Simulation summary

Calculations on CuSnO₂ in C2/m (-3% (010) biaxial strain) with rVV10 yield a maximum atom-resolved spin moment of 0.515 μB, a strain energy per atom of 9.723 meV atom⁻¹ and an average in-plane stress (tensile positive) of -3.099 GPa. With CHGNet 0.3.0 (machine-learned potential), we obtain for B8 AlAs (-1% (0001) biaxial strain) a strain energy per atom of 1.367 meV atom⁻¹ and an average in-plane stress (tensile positive) of -1.317 GPa. Calculations on YPd₄Cu₂Si in R3̄m (-0.75% (0001) biaxial strain) with r2SCAN yield a relative change in the (0001) interplanar spacing of 0.979 %. Calculations on Fe₂NiB in I4̄ (+0.5% strain applied along the [001] axis) with PBEsol+DMFT yield a maximum PM-phase persistent d-shell moment of 1.639 μB, a largest unscreened (instantaneous) d-shell local moment of 2.293 μB and a QP mass enhancement of 2.982. Calculations on Ta6NbMo5 in Immm with PBEsol yield a volume per atom of 16.5 Å³ per atom. With r2SCAN, we obtain for Ti₂Pd₃NiGe₃ in Amm2 a formation enthalpy of -0.50 eV/atom. Calculations on K2HfTaO6 in I4/mmm with r2SCAN yield a volume per atom of 13.4 Å³ per atom. With MS0, we obtain for Zr₅IrIn₄ in P4/mmm a computed bandgap of 0.00 eV. Calculations on AgNi₂IO₆ in R3 with PBE0 (remark: not the ground state) yield a maximum atom-resolved spin moment of 1.778 μB. Calculations on CaLaNi₂Pb₂ in P3̄m1 with r2SCAN yield a computed bandgap of 0.00 eV. Calculations on Sb2SSe2 in R3m with r2SCAN-L (remark: doubtful: it includes the strain energy of another functional's geometry) yield a formation enthalpy of -0.23 eV/atom. With r2SCAN, we obtain for CaFe3O4 in Pm-3m (spins up-up-down) a density of states within about 0.2 eV of the Fermi energy of 0.392 states/eV per atom, a spin polarization near the Fermi level of -68.30 %, a maximum atom-resolved spin moment of 3.492 μB and a relative energy ΔE (FM start = 0) of 70.31 meV per Fe atom. Calculations on Si₅S₆ in C2/m (+1.6% [100] uniaxial strain, lateral dimensions fixed) with HSE06 yield a density of states within about 0.4 eV of the Fermi energy of 0.238 states/eV per atom. Calculations on NpSb in P4/mmm with PBEsol yield a bulk elastic modulus of 83 GPa. Calculations on Li₃SbS₄ in I4/mmm (P = 6 GPa) with r2SCAN+D4 (remark: doubtful: the average over energy may be far from the value at the Fermi level itself, and can even change the other way) yield a density of states within about 0.2 eV of the Fermi energy of 0.419 states/eV per atom. With r2SCAN+D3(BJ), we obtain for C₆H₄BrNO in P2₁ (remark: doubtful: two programs disagree under rVV10) a lattice constant b of 3.828 angstrom. As measured, it has a = 6.436, b = 3.837, c = 12.878 Å (single crystal, 100 K, single-crystal diffraction, on the paper's own axes).